* Ga4AlP5 [R3m]: PET-OMat-S (machine-learned potential) volume 20.9 Å³ per atom
* CoAl2 [P-3m1]: MACE-MPA-0 (machine-learned potential) volume 13.5 Å³ per atom
* Ni₂Cu₅ [No. 12]: r²SCAN volume 11.1 Å³ per atom
* ScGa3O6 [P1]: r²SCAN volume 10.6 Å³ per atom
* cubic Cs₂AgInCl₆: LDA volume 26.4 Å³ per atom [expt.: volume = 28.68 Å³/atom (213 K, diffraction)]
* zircon-type ZrSiO₄: LDA volume 10.6 Å³ per atom [expt.: volume = 10.88 Å³/atom (diffraction)]
* ferroelectric LiNbO₃ [No. 161]: LDA volume 10.2 Å³ per atom [expt.: volume = 10.62 Å³/atom (293 K, diffraction)]
* TaNS [P4/nmm]: GGA-PBEsol volume 12.6 Å³ per atom